DFT results

1. Ta6AgPd3 (space group Amm2, orthorhombic): HSE06 calculated band-gap energy 0.00 eV
2. CsPSSe2 (space group Immm, orthorhombic), +0.8% strain applied along the [100] axis: PBEsol calculated band-gap energy 1.17 eV
3. MgCuPd2 (space group P4/mmm, tetragonal): MS1 calculated band-gap energy 0.00 eV
4. BaScCuTe3 (space group P21/m, monoclinic): HSE06 calculated band-gap energy 0.87 eV
5. MoN (space group P63/mmc, hexagonal), under biaxial strain of -2.4% in the (10-10) plane: HSE06 calculated band-gap energy 0.00 eV; vs experiment: unstrained MoN (P63mc): band gap = 0 eV (a metal, no gap)
6. CoZn5 (space group R32, rhombohedral): HSE06 calculated band-gap energy 0.00 eV
7. ordered Cs0.5Na0.5NbO3 (space group Pm, monoclinic): HSE06 calculated band-gap energy 3.16 eV
8. cubic Mn2RuSn (space group F-43m, cubic), (111) plane strained biaxially by -1.5%, remaining dimensions unchanged: HISS calculated band-gap energy 0.00 eV
9. wurtsalt ZnZrN2 (space group P3m1, trigonal), under 2.5 GPa: GLLB-SC calculated band-gap energy 3.86 eV
10. ordered In0.5Ga0.5S (space group R3m, rhombohedral), +0.5% strain applied along the [0001] axis: SCAN+rVV10 calculated band-gap energy 1.45 eV
11. Bi2InSbSe6 (space group Pm, monoclinic): CAM-B3LYP calculated band-gap energy 3.37 eV
12. Sr2Ca4TeSe5 (space group C2, monoclinic), +3.38% [100]/[010] shear strain: evGW0@r2SCAN calculated band-gap energy 3.70 eV
13. Rb2LiAlF6 (space group Fm-3m): HSE06 calculated band-gap energy 9.95 eV
14. 1T-PdSe2, +1% strain applied along the [0001] axis: LDA calculated band-gap energy 0.00 eV; vs experiment: unstrained PdSe2 (layered pentagonal, Pbca): band gap = 0.5 eV (optical transmission and reflection)
15. HfTa2W3C6 (space group P4/mmm, tetragonal): r2SCAN calculated band-gap energy 0.00 eV
16. NiAg3 (space group P4/mmm, tetragonal): PBEsol calculated band-gap energy 0.00 eV
17. Zn4S3Se (space group Amm2): LDA calculated band-gap energy 1.50 eV
18. Nb5W (space group Cmmm): HSEsol calculated band-gap energy 0.00 eV
19. ScPt2Ga4 (space group R-3m, rhombohedral): rVV10 calculated band-gap energy 0.00 eV
20. HfTi3Si2C6 (space group P3m1): vdW-DF calculated band-gap energy 0.86 eV
21. CuAl2-type Zr2Ni, +0.75% strain applied along the [110] axis: PBEsol+DMFT calculated band-gap energy 0.00 eV; vs experiment: unstrained Zr2Ni (I4/mcm): band gap = 0 eV (a metal, no gap)
22. GaAl2PAs2 (space group P3m1), +1.2% biaxial strain in the (0001) plane: HLE16 calculated band-gap energy 1.65 eV
23. rocksalt BN: GW (G₀W₀@HSE06) calculated band-gap energy 2.22 eV; vs experiment: BN (phase not stated): band gap = 6.0 eV
24. B2NAs (space group Pmn21, orthorhombic): OFR2 calculated band-gap energy 0.00 eV
25. GeSiCSn (space group Cc, monoclinic), under 2.5 GPa: HISS calculated band-gap energy 0.73 eV
26. CdAs2 (space group I4122, tetragonal), +0.8% strain applied along the [001] axis: r2SCAN calculated band-gap energy 0.53 eV; vs experiment: unstrained CdAs2 (I4122): band gap = 1.0 eV (approximate value, crystalline)
27. YC2 (space group C2/m, monoclinic): HSE12+SOC calculated band-gap energy 0.00 eV; vs experiment: YC2 (I4/mmm): band gap = 0 eV (a metal, no gap)
28. Mg2ScWS3O3 (space group P1, triclinic): HISS calculated band-gap energy 0.00 eV
29. CaHgCl2 (space group R-3m), +2.25% shear strain between [0001] and [11-20]: PBEsol calculated band-gap energy 3.02 eV
30. LiRuCl6 (space group R-3, rhombohedral): M11 (remark: not the ground state) calculated band-gap energy 6.32 eV
31. NiAs-type BaO (space group P63/mmc): HSE06 calculated band-gap energy 3.83 eV; vs experiment: BaO (rocksalt, Fm-3m): band gap = 4.0 eV
32. B-V2O5 (space group C2/c): PBE0 calculated band-gap energy 3.54 eV; vs experiment: V2O5 (Pmmn): band gap = 2.34 eV